HSE06 hybrid DFT gives the V4N3(100) surface (I4/mmm) (thickness t = 8.1 Å) a calculated band-gap energy of 0.0 eV.
revTPSS predicts that CuC2NH2Br (P-1) has a calculated band-gap energy of 1.1 eV.
HSE06 hybrid DFT predicts that the (010) surface of Zr8N2O (C2/m) (11.5 Å film) has a calculated band-gap energy of 0.0 eV.
HISS predicts that the (110) surface of FrPbSb (C2/m) (8.6 Å film) has a calculated band-gap energy of 0.8 eV.
HSE12s predicts that the FeAs4(110) surface (C2/m) (thickness t = 10.5 Å) has a calculated band-gap energy of 0.3 eV.
DFT-LDA predicts that a free-standing 2D crystal of InScTe3 (Cmc21) (2-layer) has a calculated band-gap energy of 0.4 eV.
DFT-LDA predicts that the (110) surface of AgCu4 (P4/mmm) (7.6 Å film) has a calculated band-gap energy of 0.0 eV.
DFT-LDA gives a free-standing 2D crystal of GeTiSe3 (R-3) (2-layer) a calculated band-gap energy of 0.2 eV.
DFT (PBEsol) predicts that AgYBaTe3 (Cmcm) has a calculated band-gap energy of 0.6 eV.
r2SCAN meta-GGA gives ScAu (Pm-3m) a calculated band-gap energy of 0.0 eV. Experiment gives ScAu (Pm-3m) a band gap of 0 eV (CsCl type, a metal, no gap).
TM gives the InCuPdHf(110) surface (F-43m) (thickness t = 11.3 Å) a calculated band-gap energy of 0.0 eV.
HSE06 hybrid DFT predicts that a thin (10-11)-oriented layer of AgPt (~9 Å thick ({20-21} of the parent hexagonal lattice), outermost Ag replaced by Au) has a calculated band-gap energy of 0.0 eV.
HSE06 hybrid DFT predicts that the Ni2VGe(010) surface (P21/m) (thickness t = 5.7 Å) has a calculated band-gap energy of 0.0 eV.
r2SCAN meta-GGA gives the Cd6SSe5(010) surface (Cmmm) (thickness t = 16.8 Å) (remark: doubtful: the gap is so narrow that the bands may be crossed or inverted) a calculated band-gap energy of 0.1 eV.
DFT (PBEsol) gives the SnIrMnTi(110) surface (F-43m) (thickness t = 4.4 Å) (remark: doubtful) a calculated band-gap energy of 0.0 eV.
HSE06 hybrid DFT gives the Pd5V(010) surface (Cmmm) (thickness t = 17.1 Å) a calculated band-gap energy of 0.0 eV.
HSE06 hybrid DFT predicts that the (010) surface plane of Cu2GeTe3 (copper germanium telluride) (Imm2) (thickness t = 18.8 Å) has a calculated band-gap energy of 0.0 eV.
DFT (PBEsol) gives Cu4Pt2Co (P1) a calculated band-gap energy of 0.0 eV.
AM05 gives GeO2 (germania) (C2/m) a calculated band-gap energy of 2.2 eV. Experimentally, GeO2 (rutile, P42/mnm) has a band gap of 4.68 eV.
HSE06 hybrid DFT predicts that the (11-20) surface of PtNi2Cu3 (P-6m2) (6.4 Å film) has a calculated band-gap energy of 0.0 eV.
HSE12 gives the Al2CuAu4Mg(10-10) surface (R-3m) (thickness t = 6.4 Å) a calculated band-gap energy of 0.0 eV.
DFT-LDA gives the ordered CdS0.2Te0.8(010) surface (Cm) (thickness t = 4.5 Å) a calculated band-gap energy of 2.1 eV.
CAM-B3LYP predicts that OsMo2Te4 (P-1) has a calculated band-gap energy of 3.1 eV.
r2SCAN meta-GGA predicts that the AlZnCa6(100) surface (I4/mmm) (thickness t = 13.2 Å) has a calculated band-gap energy of 0.0 eV.
HSE12s gives Pd6La2B (P-3m1) a calculated band-gap energy of 0.0 eV.
DFT-LDA gives the Sc6Se2S3(010) surface (C2/m) (thickness t = 11.0 Å) a calculated band-gap energy of 0.0 eV.
HSE06 hybrid DFT predicts that the SnPb4Se4Te(010) surface (Cm) (thickness t = 8.7 Å) has a calculated band-gap energy of 1.4 eV. When bulk SnPb4Se4Te (alloy, Fm-3m) is measured, the band gap is 0.14 eV (300 K, handbook value).
DFT-LDA predicts that SrGeF6 (strontium hexafluorogermanate) (P312) has a calculated band-gap energy of 6.1 eV.
HSE06 hybrid DFT gives the (100) surface of SnAs (I4mm) (9.9 Å film) a calculated band-gap energy of 0.0 eV.
DFT-LDA predicts that a (11-20) film of BaRhCu2 (about 8 Å thick (on the ordered crystal's own axes), with Ni for the outermost Cu) has a calculated band-gap energy of 0.0 eV.
HISS predicts that the Ga2NP(110) surface (Pmc21) (thickness t = 6.1 Å) has a calculated band-gap energy of 3.1 eV.
HSE03 gives the CrSc2C2(001) surface (C2/m) (thickness t = 22.0 Å) a calculated band-gap energy of 0.0 eV.